Calculated properties

1. Cs2Se (#194), at 0.5 GPa: HSE06@PBE calculated band gap 2.82 eV
2. WMoO6 (P21), +2% biaxial strain in the (001) plane, other dimensions held: PBE0@PBE calculated band gap 3.48 eV
3. T′-La2PdO4 (#139), at 8 GPa: PBE calculated band gap 0.00 eV
4. Sn4Si4C5Ge3 (#156), +2.25% biaxial strain in the (10-10) plane: rev-vdW-DF2 calculated band gap 0.00 eV
5. Cd3HgSeTe3 (#160): PBE (remark: doubtful: so small a gap may close between the k-points) calculated band gap 0.08 eV
6. YPtBi (F-43m), -0.8% uniaxial strain along [001]: PW91 calculated band gap 0.00 eV
7. Cs2VPbBr6 (#225): HSE06 calculated band gap 3.08 eV
8. Al6P5As (#156), +2% biaxial strain in the (0001) plane, other dimensions held: r²SCAN calculated band gap 1.76 eV
9. CoCuAl4 (P4/mmm): r²SCAN calculated band gap 0.00 eV
10. geikielite (MgTiO3) (R-3): PBE0 calculated band gap 5.88 eV [lab value: band gap 3.7 eV (geikielite)]
11. KLiSnN2 (#115): GW (G0W0 from PBEsol) calculated band gap 1.29 eV
12. Pb6S5Se (#164), +4.5% biaxial strain in the (0001) plane: r²SCAN calculated band gap 0.36 eV
13. Mg2Cd2ZnHgTe6 (#1), C2 order with 50% unlike pairs: PBE0 calculated band gap 2.34 eV
14. NbMo2HfS8 (P-6m2): r²SCAN calculated band gap 0.00 eV
15. ZrTiO4 (Pmmn): PBE calculated band gap 2.22 eV [lab value: ZrTiO4 (alloy, Pbcn): band gap 3.65 eV (diffuse reflectance at room temperature)]
16. HfVNb2N4 (#10), +1.6% biaxial strain in the (100) plane: PBE calculated band gap 0.00 eV